## trigonal TaSi2C3 (space group P3m1)
PET-OMat-S (machine-learned potential) results
polycrystalline shear modulus in the Voigt-Reuss-Hill approximation: 85.25 GPa
Young's modulus (Voigt–Reuss–Hill average): 223.5 GPa
elastic stiffness coefficient c11: 380.5 GPa
elastic stiffness coefficient c12: 90.23 GPa
elastic stiffness coefficient c13: 99.93 GPa
elastic stiffness coefficient c33: 435.8 GPa

## cubic hafnium platinum germanide HfPtGe (space group F-43m), keeping the TiPtGe lattice
DFT-PBE results
polycrystalline shear modulus in the Voigt-Reuss-Hill approximation: 72.17 GPa
Young's modulus (Voigt–Reuss–Hill average): 195.6 GPa
elastic stiffness coefficient c11: 294.0 GPa
elastic stiffness coefficient c12: 190.9 GPa
elastic stiffness coefficient c44: 90.42 GPa

## rock salt MgS (space group Fm-3m)
DFT (r2SCAN) results
polycrystalline shear modulus in the Voigt-Reuss-Hill approximation: 58.34 GPa
Young's modulus (Voigt–Reuss–Hill average): 141.2 GPa
elastic stiffness coefficient c11: 153.8 GPa
elastic stiffness coefficient c12: 44.68 GPa
elastic stiffness coefficient c44: 60.99 GPa

## orthorhombic tantalum niobium nitride TaNb3N4 (space group Pmm2)
MACE-MPA-0+D3(BJ) (machine-learned potential) results
polycrystalline shear modulus in the Voigt-Reuss-Hill approximation: 170.0 GPa
Young's modulus (Voigt–Reuss–Hill average): 445.4 GPa
ν_VRH: 0.310
longitudinal acoustic velocity (polycrystalline average): 7.875 km/s
polycrystalline shear wave velocity: 4.134 km/s
Debye temperature from elastic constants: 623.5 K

## orthorhombic gallium aluminum phosphide GaAl4P5 (space group Imm2)
MACE-MPA-0+D3(BJ) (machine-learned potential) results
polycrystalline shear modulus in the Voigt-Reuss-Hill approximation: 43.02 GPa
Young's modulus (Voigt–Reuss–Hill average): 112.6 GPa
ν_VRH: 0.309
calculated Vickers hardness (empirical relation): 6.496 GPa
longitudinal acoustic velocity (polycrystalline average): 7.537 km/s
polycrystalline shear wave velocity: 3.964 km/s

## cubic intermetallic Li2LaCd (space group Fm-3m), keeping the Li2LaIn lattice
MACE-MPA-0 (machine-learned potential) results
polycrystalline shear modulus in the Voigt-Reuss-Hill approximation: 11.97 GPa
Young's modulus (Voigt–Reuss–Hill average): 31.97 GPa
elastic stiffness coefficient c11: 49.42 GPa
elastic stiffness coefficient c12: 23.94 GPa
elastic stiffness coefficient c44: 11.48 GPa
ν_VRH: 0.336

## cubic cesium fluoride CsF (space group F-43m)
DFT (r2SCAN) results
polycrystalline shear modulus in the Voigt-Reuss-Hill approximation: 1.92 GPa
Young's modulus (Voigt–Reuss–Hill average): 5.53 GPa
energy relative to the rock-salt phase: 95.69 meV/atom
ν_VRH: 0.444
longitudinal acoustic velocity (polycrystalline average): 2.312 km/s
measured: CsF (Fm-3m): Poisson's ratio 0.318 (Voigt-Reuss-Hill average of Haussühl's measured elastic constants); CsF (NaCl structure, Fm-3m): shear modulus 9.61 GPa (polycrystal, 298 K, Voigt-Reuss-Hill average of single-crystal constants, from single-crystal elastic constants), Young's modulus 25.41 GPa (polycrystal, 298 K, Voigt-Reuss-Hill average of single-crystal constants, from single-crystal elastic constants)

## YScTa2O8 (space group P2)
MACE-MPA-0 (machine-learned potential) results
polycrystalline shear modulus in the Voigt-Reuss-Hill approximation: 53.10 GPa
Young's modulus (Voigt–Reuss–Hill average): 141.9 GPa
ν_VRH: 0.337
longitudinal acoustic velocity (polycrystalline average): 5.608 km/s
polycrystalline shear wave velocity: 2.784 km/s
Debye temperature from elastic constants: 399.8 K

## Li2TaNbO6 (space group Pmm2)
MACE-MPA-0 (machine-learned potential) results
polycrystalline shear modulus in the Voigt-Reuss-Hill approximation: 53.09 GPa
Young's modulus (Voigt–Reuss–Hill average): 135.4 GPa
ν_VRH: 0.276
longitudinal acoustic velocity (polycrystalline average): 5.912 km/s
polycrystalline shear wave velocity: 3.291 km/s
Debye temperature from elastic constants: 464.1 K

## rhombohedral intermetallic RuNi2Cu (space group R3m)
MACE-MPA-0 (machine-learned potential) results
polycrystalline shear modulus in the Voigt-Reuss-Hill approximation: 89.96 GPa
Young's modulus (Voigt–Reuss–Hill average): 235.5 GPa
elastic stiffness coefficient c11: 364.1 GPa
elastic stiffness coefficient c12: 161.2 GPa
elastic stiffness coefficient c13: 121.6 GPa
elastic stiffness coefficient c33: 323.2 GPa

## tetragonal titanium niobium carbide TiNbC2 (space group P4/mmm)
PET-MAD-S 1.6 (machine-learned potential) results
polycrystalline shear modulus in the Voigt-Reuss-Hill approximation: 179.8 GPa
Young's modulus (Voigt–Reuss–Hill average): 433.9 GPa
elastic stiffness coefficient c11: 481.2 GPa
elastic stiffness coefficient c12: 172.8 GPa
elastic stiffness coefficient c13: 84.07 GPa
elastic stiffness coefficient c33: 572.9 GPa

## rhombohedral Mg2SnSiO6 (space group R3)
DFT-PBE results
polycrystalline shear modulus in the Voigt-Reuss-Hill approximation: 88.50 GPa
Young's modulus (Voigt–Reuss–Hill average): 223.0 GPa
elastic stiffness coefficient c11: 330.4 GPa
elastic stiffness coefficient c12: 126.8 GPa
elastic stiffness coefficient c13: 65.14 GPa